First-principles data

Compound  Space group  Case  Functional  Remark  Result  measured
Cs6W2O9 (cesium tungsten oxide)  Fm-3m, cubic  -  r²SCANh  -  volume 26.8 Å³/atom  -
intermetallic LiPt2Al  Fm-3m, cubic  (2 1 0) surface  r²SCAN  -  E_surf 1.66 J m⁻²  -
CmAs23Te12Se24  Cm, monoclinic  -  r²SCAN+rVV10  the magnetic order is undecided  maximum magnetic moment on an individual atom 6.70 μ_B; magnetisation μ0M 0.05 T; E(lowest non-FM order) − E(FM) 0.0 meV per magnetic atom  -
Ca2Ge7O16  P-4b2, tetragonal  -  HSE06  -  magnetic moment 0.00 μB per atom  -
intermetallic Li3Ir3In2  P-4m2, tetragonal  (1 0 0) surface  r²SCAN+rVV10  -  E_surf 1.60 J m⁻²  -
hcp Fe  P6_3/mmc, hexagonal  -  r²SCAN  -  magnetic moment 2.77 μB per atom  Fe (phase not stated): saturation moment per atom = 2.2 μB (300 K, bulk value)
Zn3BeS4 (zinc beryllium sulfide)  Pmn2_1, orthorhombic  -  HSE06  -  calculated direct gap Eg^dir 4.09 eV  -
Ba2In2O5  Ima2  -  r²SCAN+U  -  volume 17.0 Å³/atom  volume = 16.97 Å³/atom (diffraction)
ScGaAl2O6 (scandium gallium aluminum oxide)  P2_1/m, monoclinic  -  r²SCAN  -  calculated electronic band gap 4.63 eV  -
Ba15GdSc16O40 (barium gadolinium scandium oxide)  Pm, monoclinic  -  r²SCAN  the magnetic order is undecided  maximum magnetic moment on an individual atom 6.86 μ_B; magnetisation μ0M 0.06 T; E(lowest non-FM order) − E(FM) 3 meV per magnetic atom  -
intermetallic Pd5PbBi  Cm, monoclinic  -  LDA  -  volume 16.7 Å³/atom  -
Rb2Mg7Mo12O32 (rubidium magnesium molybdenum oxide)  R-3m, rhombohedral  -  r²SCAN  -  ΔEf -2.34 eV per atom  -
B1 ScP  -  -  r²SCAN+rVV10  -  D_calc 3.38 g/cm^3; E_coh 5.59 eV per atom; DOS at the Fermi level 0.105 per eV per atom  density = 3.364 g/cm³ (X-ray), cohesive energy = 1062 kJ/mol, or 5.503 eV per atom (heats of formation)
Ga7BN8  Cm, monoclinic  neutral vacancy on the N sublattice, N-rich  r²SCAN  -  energy of formation 3.05 eV  -
CaCdO2  P4/mmm  (110) surface  r²SCAN  -  ionization energy 4.20 eV  -
zircon-type ScPO4  -  -  r²SCAN  -  ΔEf -3.16 eV per atom  -
AlZr3GeSiSe3  P-4m2, tetragonal  -  r²SCAN  -  G 77 GPa; elastic modulus 187 GPa  -
CuAsO3  R-3, rhombohedral  -  r²SCAN+D4  -  D_calc 5.98 g/cm^3; decomposition energy (negative if stable) 124 meV atom⁻¹  -
VMoO5 (vanadium molybdenum oxide)  P4/n, tetragonal  -  r²SCAN+U  -  volume 13.4 Å³/atom  volume = 13.30 Å³/atom (diffraction)
Ni7Cu4Si (nickel copper silicide)  Pmmm, orthorhombic  -  r²SCAN  -  incompressibility 206 GPa  -
SrCa2WO6 (strontium calcium tungsten oxide)  R3, rhombohedral  (11-20) surface, against: GaN  band alignment (HSE06, as a correction to r²SCAN)  a learned potential puts a cut that couldn't be used 0.24 J/m² lower  conduction-band discontinuity ΔEC with respect to GaN (HSE06 hybrid functional) 0.69 eV; Ev(GaN) − Ev at the HSE06 level 1.10 eV; limiting energy barrier from GaN at the lowest-energy facet with the HSE06 hybrid functional 0.69 eV  -
intermetallic LaGa2  P6/mmm, hexagonal  -  r²SCAN  -  ΔEf -0.82 eV per atom  formation enthalpy = -207.6 kJ/mol (298 K, direct synthesis calorimetry)
Co5Ge (cobalt germanide)  P4/mmm, tetragonal  -  r²SCAN  -  D_calc 8.96 g/cm^3; decomposition energy (negative if stable) 74 meV atom⁻¹; E_coh 4.55 eV per atom; DOS at the Fermi level 0.66 per eV per atom  -
KNi4Ge3 (potassium nickel germanide)  P4/mmm, tetragonal  -  r²SCAN  -  volume 17.3 Å³/atom  -